First-principles data

Within rev-vdW-DF2, MgGa3 in Pm-3m (at the lattice parameters of LuGa3) is found to have a bulk modulus B_0 of 51 GPa.
Within GGA-PBE, In2AlN3 in P3m1 is found to have a bulk modulus B_0 of 140 GPa.
A nanosheet of antimony trisulfide (+4.8% uniaxial strain along the shortest lattice vector, other dimensions fixed) was studied in PET-MAD-S 1.6 (machine-learned potential), where its E(ε) − E(0) equals 10.94 meV atom⁻¹ and its uniaxial stress (tension positive) equals 2.789 N/m.
Pb2AlTaO6 in P4/mmm was studied in HSE06@PBE, where its calculated VBM–CBM gap equals 2.90 eV.
Within GGA-PBE, Fe3RhN in Pm-3m ((111) in-plane biaxial strain of +1.6%) is found to have a N(E) within ~0.2 eV of E_F of 1.144 states/eV per atom, a spin polarisation of the electronic states near the Fermi level of -10.40 % and a maximum local spin moment of 2.240 Bohr magnetons.
Within PET-OMAD-S (machine-learned potential), Zr2SnPtS8 in C2/m ((100) in-plane biaxial strain of +2.4%) is found to have an average volume per atom of 22.3 A^3/atom.
Within SCAN, titanium dioxide in Fm-3m (at the lattice parameters of ZrO2) is found to have a calculated VBM–CBM gap of 1.34 eV. Experimentally, unstrained TiO2 (anatase, I41/amd) has a band gap of 3.3 eV (approximate value).
A nanosheet of indium monosulfide was studied in SevenNet-0 (machine-learned potential) (remark: without LO-TO splitting), where its highest Γ-point phonon frequency equals 296 1/cm.
NbVN2 in Pmma (+1.5% biaxial strain in the (010) plane) was studied in GGA-PBE, where its average volume per atom equals 10.0 A^3/atom.
hcp rhodium in P63/mmc was studied in LDA, where its N(E) within ~0.2 eV of E_F equals 1.541 states/eV per atom and its Fermi velocity averaged over the Fermi surface equals 4.304 10⁵ m/s.
Within GFN1-xTB (tight binding), AuCu6 in R-3m is found to have a softest optical mode frequency at q = 0 (negative if unstable) of 25.40 1/cm.
Within GGA-PBEsol, Ba2TiSnO6 in Fm-3m is found to have an average volume per atom of 13.3 A^3/atom.
Within PBE+D3(BJ), WAsBr in P-3m1 is found to have a density ρ of 9.550 g cm⁻³ and an average nearest-neighbour interatomic distance of 2.576 Å.
Within LDA (VWN), beta-indium monoselenide in P63/mmc is found to have a calculated VBM–CBM gap of 0.16 eV. In experiments on it, the band gap is 1.34 eV (as the energy of the lowest free exciton, at 17 K, by optical absorption, on a single crystal).
Within GGA-PBEsol, Pd4GeSi3 in Pm is found to have an average volume per atom of 14.9 A^3/atom.
Within r²SCAN, K2Sr8Si3S5 in Fmm2 (at a pressure of 1.5 GPa) is found to have an average volume per atom of 28.5 A^3/atom.
Within r²SCAN, cesium iodide in Fm-3m (remark: without LO-TO splitting) is found to have a highest Γ-point phonon frequency of 62 1/cm. In experiments on CsI (Pm-3m), the highest zone-centre phonon is 63.7 cm⁻¹ (give or take 1.7).
Within GGA-PBEsol, NiAs-type molybdenum mononitride ((11-20) in-plane biaxial strain of -1.6%) is found to have an average volume per atom of 9.6 A^3/atom. Experimentally, unstrained MoN (P63mc) has a volume of 10.01 Å³/atom (diffraction).
RbK3Cr2F12 in P-4m2 was studied in PBE+U, where its net spin moment equals 0.22 μ_B/atom.
Ge2SSe3 in C2 was studied in PET-MAD-S 1.6 (machine-learned potential), where its formation energy from the elements equals -0.34 eV atom⁻¹.
FeGeSi in Cmmm was studied in PET-OMat-S (machine-learned potential), where its modulus of rigidity (Hill average) equals 80.40 GPa and its Hill-averaged Young's modulus equals 202.5 GPa.
Ru2GeSi in Pmc21 was studied in MACE-MPA-0 (machine-learned potential), where its softest optical mode frequency at q = 0 (negative if unstable) equals 83.99 1/cm.
Within r²SCAN, In4GaAlN6 in Cm (under uniaxial strain of -3.6% in the [100] direction) is found to have a hole effective mass (harmonic mean over directions) of 0.302 m_0, an E(ε) − E(0) of 11.49 meV atom⁻¹ and an axial stress under uniaxial loading (tensile positive) of -7.074 GPa.
LuBiAl2O6 in P4/mmm was studied in MACE-MPA-0 (machine-learned potential), where its average volume per atom equals 10.4 A^3/atom.